DFT results

crystal  space group  case  measured  method  remark  result
Rb2HgF4  I4/mmm  under an applied pressure of 2 GPa  -  GLLB-SC  -  electron band mass 0.73 m_e
rock-salt thulium monoarsenide  -  -  volume = 23.28 Å³/atom (diffraction)  DFT (PBEsol)  -  volume 23.3 Å^3/atom
GaAlAsSb  R3m  -  -  DFT (PBEsol)  -  hole eff. mass (directional harmonic avg.) 0.110 m_e; isotropic shear modulus μ (Hill approximation) 34.84 GPa; Hill-averaged Young's modulus 87.80 GPa; elastic stiffness constant C11 114.4 GPa; elastic stiffness constant C12 37.87 GPa
CdVBi2  R-3m  -  -  DFT (PBE)  -  volume 26.4 Å^3/atom
Cs3TaNb2O9  P4mm  -  -  HSE06@PBE  -  calculated bandgap 3.55 eV
Li2PdH2  I4/mmm  -  -  DFT (PBEsol)  -  ΔE_f -0.46 eV atom⁻¹
Ga3Te2S  P-3m1  P3m1 ordering, 17% unlike pairs  -  r2SCAN meta-GGA  -  D_calc 6.036 g/cm³; avg. NN distance r_NN 2.764 angstrom; cell length a 4.015 angstrom; lattice parameter c 19.56 angstrom
TiCo6Sn3Si3  P3m1  -  -  DFT (PBE)  -  net magnetization 0.04 μB per atom
YSc2In2N5  R3m  R3m order with 12% unlike pairs  -  DFT-LDA  doubtful: it includes the strain energy of another functional's geometry  relative energy taking the R-3m atomic ordering with 0% unlike-species pairs as zero 5.291 meV per atom
CoPd  P-6m2  -1.2% strain applied along the [11-20] axis  -  PET-OMat-S (machine-learned potential)  -  volume 13.3 Å^3/atom
In4PO4I  C2/m  -  -  r2SCAN meta-GGA  doubtful: the average over energy may be far from the value at the Fermi level itself, and can even change the other way  DOS near E_F (about ±0.2 eV) 0.258 states/eV per atom
Cu2Co2PAs  P4mm  -  -  PET-OMat-S (machine-learned potential)  -  ΔE_f -0.03 eV atom⁻¹